Calculated properties

Crystal & Symmetry & System & Method & Remark & Result & measured \\
\hline
CdB2CSn & Ima2 & at 9 GPa & TPSS & - & density of states within about 0.2 eV of the Fermi level 0.316 states/eV per atom & - \\
double perovskite Ba2CoMoO6 & - & - & r2SCAN meta-GGA & - & density of states within about 0.2 eV of the Fermi level 0.467 states/eV per atom; spin polarisation near the Fermi level -100 %; largest spin moment on one atom 2.713 μB & ordered moment 2 μB (for Co, 4 K, neutron diffraction) \\
β-AlNi & - & -1.6% uniaxial strain parallel to [001] & DFT (PBE) & - & density of states within about 0.2 eV of the Fermi level 0.421 states/eV per atom; mean Fermi velocity 7.319 10⁵ m/s; energy relative to the unstrained cell 0.715 meV/atom; uniaxial stress, positive in tension -1.377 GPa & - \\
rutile IrO2 & - & +2% uniaxial strain parallel to [001] & DFT-LDA & - & density of states within about 0.2 eV of the Fermi level 0.450 states/eV per atom; energy relative to the unstrained cell 7.457 meV/atom; uniaxial stress, positive in tension 11.58 GPa & - \\
hexagonal B2Hf & - & - & TPSS & - & density of states within about 0.2 eV of the Fermi level 0.092 states/eV per atom & - \\
AuCu4In3 & P-6m2 & on the lattice of AuPd4In3 & DFT-LDA & - & density of states within about 0.2 eV of the Fermi level 0.348 states/eV per atom & - \\
B2 AlRu & - & - & MS2 & - & density of states within about 0.2 eV of the Fermi level 0.809 states/eV per atom; mean Fermi velocity 5.345 10⁵ m/s & - \\
Cu2NF & P-4m2 & - & PBEsol+D3 & - & density of states within about 0.2 eV of the Fermi level 0.334 states/eV per atom; mean Fermi velocity 3.463 10⁵ m/s & - \\
CoMnTi & #74 & - & DFT (PBEsol) & - & density of states within about 0.2 eV of the Fermi level 1.245 states/eV per atom; spin polarisation near the Fermi level -11.34 %; largest spin moment on one atom 0.529 μB & - \\
Hf2S3Se5V2 & - & two-dimensional structure & DFT (PBEsol) & - & density of states within about 0.2 eV of the Fermi level 0.344 states/eV per atom; spin polarisation near the Fermi level 22.30 %; largest spin moment on one atom 0.925 μB & - \\
Al2NiZnZr2 & #12 & - & DFT (PBE) & - & density of states within about 0.2 eV of the Fermi level 0.733 states/eV per atom & - \\
NiAs-type CrTe & - & under biaxial strain of -1% in the (0001) plane & DFT (PBEsol) & not the ground state & density of states within about 0.2 eV of the Fermi level 1.193 states/eV per atom; mean Fermi velocity 3.010 10⁵ m/s; largest spin moment on one atom 3.619 μB & unstrained CrTe (NiAs type, P63/mmc): ordered moment 2.45 μB (for Cr) \\
InNdSr2 & #225 & - & r2SCAN meta-GGA & - & density of states within about 0.2 eV of the Fermi level 3.883 states/eV per atom; mean Fermi velocity 0.457 10⁵ m/s; spin polarisation near the Fermi level 98.51 %; largest spin moment on one atom 3.472 μB & - \\
rock-salt LaSb & - & ε_biax = +1.5% in the (001) plane, all other strains zero & DFT (PBE) & doubtful & density of states within about 0.2 eV of the Fermi level 0.128 states/eV per atom & - \\
ReTe4W & #187 & - & optB88-vdW & - & density of states within about 0.2 eV of the Fermi level 0.581 states/eV per atom & - \\
GeSiTi2 & #47 & under biaxial strain of -0.75% in the (001) plane & DFT (PBEsol) & - & density of states within about 0.2 eV of the Fermi level 0.591 states/eV per atom; mean in-plane stress, positive in tension -2.038 GPa & - \\
NbS4W & #187 & - & vdW-DF-C09 & - & density of states within about 0.2 eV of the Fermi level 0.430 states/eV per atom & - \\
B6Y & #221 & under biaxial strain of +2.25% in the (111) plane & DFT (PBEsol) & - & density of states within about 0.2 eV of the Fermi level 0.121 states/eV per atom; energy relative to the unstrained cell 5.195 meV/atom; mean in-plane stress, positive in tension 4.118 GPa & - \\
NbO6Sr2Zr & #123 & - & r2SCAN+rVV10 & - & density of states within about 0.2 eV of the Fermi level 0.225 states/eV per atom & - \\
CoFePd2 & #25 & - & DFT (PBE) & - & density of states within about 0.2 eV of the Fermi level 0.922 states/eV per atom; mean Fermi velocity 2.986 10⁵ m/s; spin polarisation near the Fermi level -68.49 %; largest spin moment on one atom 2.970 μB; Drude plasma energy (mean over directions) 5.504 eV; resistivity times mean free path, ρλ (mean over directions) 8.815 10⁻¹⁶ Ω m² & - \\
TeMoO6 & - & sheet & DFT-LDA & doubtful & density of states within about 0.2 eV of the Fermi level 0.172 states/eV per atom & - \\
MoS3Ti & #11 & ε_biax = -2.25% in the (001) plane, all other strains zero & r2SCAN meta-GGA & - & density of states within about 0.2 eV of the Fermi level 0.326 states/eV per atom; energy relative to the unstrained cell 13.52 meV/atom; mean in-plane stress, positive in tension -5.660 GPa & - \\
BiGaNi2 & #26 & -1.2% uniaxial strain parallel to [001] & DFT-LDA & - & density of states within about 0.2 eV of the Fermi level 0.345 states/eV per atom; energy relative to the unstrained cell 0.530 meV/atom; uniaxial stress, positive in tension -0.863 GPa & - \\
Pb & Im-3m & - & optB86b-vdW & - & density of states within about 0.2 eV of the Fermi level 0.589 states/eV per atom; mean Fermi velocity 12.99 10⁵ m/s & - \\